Compound; Symmetry; Case; Functional; Result; experiment
cubic perovskite PbHfO3; -; -; WC; energy of formation -2.69 eV/atom; -
Ba2BiNbO6; P4/mmm; -; PBEsol; volume 15.6 Å³/atom; -
trigonal WMoTe4; P-3m1, no. 164; +0.8% (0001) biaxial strain; HSE06@PBE; theoretical band gap 1.08 eV; -
W3MoS8; Imm2; -3% biaxial strain in the (010) plane, other dimensions held; GFN1-xTB (tight binding); hole mass (harmonic mean over directions) 1.101 m_e; -
ThGa; Cmcm; -; PBEsol; volume 24.7 Å³/atom; ThGa (Pnma): volume 25.58 Å³/atom (diffraction)
trigonal GaAlN2; P3m1, no. 156; -; LDA; volume 10.7 Å³/atom; -
monoclinic Na3CoNi4O8; C2/m, no. 12; -; PBE+U; net moment 0.12 μB/atom; -
tetragonal BaPbSn2O6; P4/mmm, no. 123; -; MACE-MPA-0 (machine-learned potential); volume 14.3 Å³/atom; -